Compound, Space group, experiment, Method, Remark, Result
Cr1 H9 Pu1, P-6m2, -, r²SCAN, -, highest magnetic moment on any atom 4.39 Bohr magnetons; saturation magnetization 0.00 T; energy of the lowest non-ferromagnetic order relative to the ferromagnetic state -31 meV per magnetic atom
Lu3Co11B4, P6/mmm, -, r²SCAN, the magnetic order is undecided, highest magnetic moment on any atom 1.95 Bohr magnetons; saturation magnetization 0.60 T; abs(P(EF)) 55 %; energy of the lowest non-ferromagnetic order relative to the ferromagnetic state 2 meV per magnetic atom
wolframite nickel tungstate, -, "ordered moment 2.25 μB (single crystal, for Ni, single-crystal neutron diffraction)", r2SCAN+U, -, highest magnetic moment on any atom 1.71 Bohr magnetons; saturation magnetization 0.00 T
Au2 Mn6 Pd1, I4/mmm, -, r²SCAN, -, highest magnetic moment on any atom 4.11 Bohr magnetons; saturation magnetization 0.00 T; abs(P(EF)) 0.0 %; energy of the lowest non-ferromagnetic order relative to the ferromagnetic state -185 meV per magnetic atom
MgTi2O4, Fd-3m, -, r²SCAN, the magnetic order is undecided, highest magnetic moment on any atom 0.65 Bohr magnetons
Cr1 Li4 N3, Ibca, -, r²SCAN, -, highest magnetic moment on any atom 0.86 Bohr magnetons; saturation magnetization 0.16 T; energy of the lowest non-ferromagnetic order relative to the ferromagnetic state 8 meV per magnetic atom
BaFe4Sb12, Im-3, -, r²SCAN, -, highest magnetic moment on any atom 1.49 Bohr magnetons; saturation magnetization 0.00 T; abs(P(EF)) 0.0 %; energy of the lowest non-ferromagnetic order relative to the ferromagnetic state -44 meV per magnetic atom
Cs1 Fe1 Mg1 Se3, Cmcm, -, r2SCAN+rVV10, -, highest magnetic moment on any atom 3.51 Bohr magnetons; saturation magnetization 0.00 T; energy of the lowest non-ferromagnetic order relative to the ferromagnetic state -220 meV per magnetic atom
B2 HfCo, Pm-3m, -, r²SCAN, -, highest magnetic moment on any atom 1.44 Bohr magnetons; saturation magnetization 0.35 T; abs(P(EF)) 63 %; energy of the lowest non-ferromagnetic order relative to the ferromagnetic state 34 meV per magnetic atom
Al1 Cr1 Li2 S4, R-3m, -, GGA-PBE, -, highest magnetic moment on any atom 2.56 Bohr magnetons; saturation magnetization 0.00 T; energy of the lowest non-ferromagnetic order relative to the ferromagnetic state -35.5 meV per magnetic atom
Ag2 O9 Ra5, I4/mmm, -, r²SCAN, the magnetic order is undecided, highest magnetic moment on any atom 0.07 Bohr magnetons; saturation magnetization 0.00 T; abs(P(EF)) 27 %; energy of the lowest non-ferromagnetic order relative to the ferromagnetic state 1 meV per magnetic atom
Co1 Ni1 O6 Pt2, R3, -, HSE, -, highest magnetic moment on any atom 2.58 Bohr magnetons; saturation magnetization 0.00 T; energy of the lowest non-ferromagnetic order relative to the ferromagnetic state -3 meV per magnetic atom
Mn2 O4 Sr1, P21/m, -, r2SCAN+U+rVV10, -, highest magnetic moment on any atom 3.33 Bohr magnetons; saturation magnetization 0.00 T; energy of the lowest non-ferromagnetic order relative to the ferromagnetic state -69.8 meV per magnetic atom
BaMnAsH, P4/nmm, -, r²SCAN, -, highest magnetic moment on any atom 4.01 Bohr magnetons; saturation magnetization 0.00 T; energy of the lowest non-ferromagnetic order relative to the ferromagnetic state -415 meV per magnetic atom
Cr1 I1 Te2 V1, Pnma, -, r2SCAN+rVV10, -, highest magnetic moment on any atom 3.27 Bohr magnetons; saturation magnetization 0.53 T; energy of the lowest non-ferromagnetic order relative to the ferromagnetic state 10.7 meV per magnetic atom
In1 Ir1 Mn2, P4/mmm, -, r²SCAN, -, highest magnetic moment on any atom 3.84 Bohr magnetons; saturation magnetization 0.00 T; abs(P(EF)) 0.0 %; energy of the lowest non-ferromagnetic order relative to the ferromagnetic state -104 meV per magnetic atom
Gd2 In1 Li2 Sn1, P-6m2, -, r²SCAN, -, highest magnetic moment on any atom 7.28 Bohr magnetons; saturation magnetization 1.22 T; abs(P(EF)) 36 %; energy of the lowest non-ferromagnetic order relative to the ferromagnetic state 40 meV per magnetic atom
As1 Fe1 Ti1, F-43m, -, r²SCAN, -, highest magnetic moment on any atom 1.73 Bohr magnetons; saturation magnetization 0.25 T; abs(P(EF)) 91 %
Bi1 Ni1 O6 Re1, P312, -, r2SCAN+U, -, highest magnetic moment on any atom 1.67 Bohr magnetons; saturation magnetization 0.00 T; energy of the lowest non-ferromagnetic order relative to the ferromagnetic state -2 meV per magnetic atom
F6 Pd1 Sn1, Fm-3m, -, HSE, -, highest magnetic moment on any atom 1.51 Bohr magnetons; saturation magnetization 0.00 T; energy of the lowest non-ferromagnetic order relative to the ferromagnetic state -19 meV per magnetic atom
LiBa6SbN2, P-6m2, -, r2SCAN+rVV10, the magnetic order is undecided, highest magnetic moment on any atom 0.19 Bohr magnetons; saturation magnetization 0.04 T; abs(P(EF)) 55 %
SrFe2OSe2, Pmmn, "ordered moment 3.46 μB (for Fe, 10 K, neutron powder diffraction)", r²SCAN, -, highest magnetic moment on any atom 2.97 Bohr magnetons; saturation magnetization 0.00 T; energy of the lowest non-ferromagnetic order relative to the ferromagnetic state -78 meV per magnetic atom
Na6PdI8, Fm-3m, -, r²SCAN, -, highest magnetic moment on any atom 1.02 Bohr magnetons; saturation magnetization 0.00 T; energy of the lowest non-ferromagnetic order relative to the ferromagnetic state -15.2 meV per magnetic atom
Na5 O8 V3, P1, -, r²SCAN, -, highest magnetic moment on any atom 1.33 Bohr magnetons; saturation magnetization 0.27 T; energy of the lowest non-ferromagnetic order relative to the ferromagnetic state 9 meV per magnetic atom